Computed values

Task: estimate the DFT (PBEsol) result for YLuO₃ [No. 164] (+1% biaxial strain in the (0001) plane).
Answer: mean atomic volume 12.8 Å3/atom

Q: What does PET-MAD-S 1.6 (machine-learned potential) give for In₂AlP₃ [No. 119]?
A: The mean atomic volume is 23.9 Å3/atom.

Q: What does PBE+D3 give for LaGaO₃ [No. 74] (+1.5% uniaxial strain along [001])?
A: The mean atomic volume is 12.2 Å3/atom.
In the lab, unstrained LaGaO3 (Pnma) shows a volume of 11.74 Å³/atom (diffraction).

Task: estimate the SevenNet-l3i5 (machine-learned potential) result for CoNi₂RuSi₄ [No. 6] (at 6 GPa).
Answer: mean atomic volume 12.2 Å3/atom

Q: What does rigid-ion Morse (force field) give for tetragonal perovskite SrSnO₃?
A: The mean atomic volume is 13.4 Å3/atom.
In experiments on SrSnO3 (Pnma), the volume is 13.07 Å³/atom (diffraction).

Task: estimate the DFT (PBE) result for Nb₆AsP₅ [No. 8].
Answer: mean atomic volume 16.3 Å3/atom

Task: estimate the DFT (PBEsol) result for TaW2Mo3C6 [P3m1].
Answer: mean atomic volume 10.4 Å3/atom

Q: What does GFN1-xTB (tight binding) give for Ge₂Si₃ [No. 8] (at 3 GPa)?
A: The mean atomic volume is 22.1 Å3/atom.

Task: estimate the rigid-ion Morse (force field) result for SnGe3O8 [P2] (-1% uniaxial strain along [001]).
Answer: mean atomic volume 9.9 Å3/atom

Q: What does PET-OMat-S (machine-learned potential) give for Al₃B₅N₈ [No. 8]?
A: The mean atomic volume is 7.7 Å3/atom.

Q: What does r2SCAN meta-GGA give for RuPd₂Co₃Si₃ [No. 38]?
A: The mean atomic volume is 12.4 Å3/atom.

Q: What does GFN1-xTB (tight binding) give for WMoSe₄ [No. 51] (+0.5% biaxial strain in the (001) plane)?
A: The mean atomic volume is 19.5 Å3/atom.

Task: estimate the DFT (PBE) result for ScTaFe₃Pt₃ [No. 115] (+1% biaxial strain in the (001) plane).
Answer: mean atomic volume 14.8 Å3/atom

Task: estimate the AM05 result for CaCdAsBr [No. 25] (at 1 GPa).
Answer: mean atomic volume 33.2 Å3/atom

Q: What does PET-OMAD-S (machine-learned potential) give for epsilon-Cu₃Sn [No. 59] (+0.75% biaxial strain in the (001) plane)?
A: The mean atomic volume is 13.9 Å3/atom.
In experiments on unstrained Cu3Sn (Pmmn), the volume is 14.05 Å³/atom (diffraction).

Task: estimate the DFT-LDA result for TiAl5 [P-3m1].
Answer: mean atomic volume 15.8 Å3/atom

Task: estimate the PBE+U result for Mg₂CrWO₈ [No. 38].
Answer: mean atomic volume 13.3 Å3/atom

Q: What does DFT (PBE) give for LaPd₂Ge₂ [No. 139]?
A: The mean atomic volume is 19.8 Å3/atom.

Task: estimate the r2SCAN meta-GGA result for GePbCSn [No. 25].
Answer: mean atomic volume 23.5 Å3/atom

Task: estimate the PET-MAD-S 1.6+D3(BJ) (machine-learned potential) result for Bi₄AsO₄Br [No. 12].
Answer: mean atomic volume 18.9 Å3/atom

Q: What does r2SCAN meta-GGA give for Ba2TiPbO6 [P4/mmm] (at 5 GPa)?
A: The mean atomic volume is 13.8 Å3/atom.

Task: estimate the PET-MAD-S 1.6 (machine-learned potential) result for Ge₃Si₃N₈ [No. 44].
Answer: mean atomic volume 9.0 Å3/atom

Task: estimate the r2SCAN meta-GGA result for hexagonal close-packed Ti.
Answer: mean atomic volume 17.3 Å3/atom
When it is measured, the volume is 17.66 Å³/atom (diffraction).

Q: What does r2SCAN meta-GGA give for Ga₆AlP₂As₅ [No. 160] (-2% uniaxial strain along [0001])?
A: The mean atomic volume is 21.8 Å3/atom.

Task: estimate the DFT (PBEsol) result for LiFe₂ZnAs₂ [No. 99] (+2% uniaxial strain along [001]).
Answer: mean atomic volume 14.0 Å3/atom

Q: What does WC give for SnSi₂CGe₂ [No. 156]?
A: The mean atomic volume is 19.8 Å3/atom.

Q: What does DFT (PBEsol) give for In₂Cu [No. 225] (at 20 GPa, started as I4/mmm)?
A: The mean atomic volume is 17.1 Å3/atom.

Task: estimate the DFT (PBEsol) result for HfZr₃O₈ [No. 12].
Answer: mean atomic volume 12.6 Å3/atom

Task: estimate the DFT (PBE) result for cubic K₂TeCl₆ [No. 225] (at 1 GPa).
Answer: mean atomic volume 29.0 Å3/atom
As measured, K2TeCl6 (Fm-3m) at ambient pressure has a volume of 28.96 Å³/atom (diffraction).

Task: estimate the LAK result for FeTe [No. 194].
Answer: mean atomic volume 21.7 Å3/atom
When FeTe (P63/mmc) is measured, the volume is 17.67 Å³/atom (diffraction).

Task: estimate the r2SCAN+D3(BJ) result for Ga₃InN₄ [No. 156].
Answer: mean atomic volume 12.5 Å3/atom

Q: What does DFT (PBE) give for Tm₃Ni₆Tl₂ [No. 229]?
A: The mean atomic volume is 17.3 Å3/atom.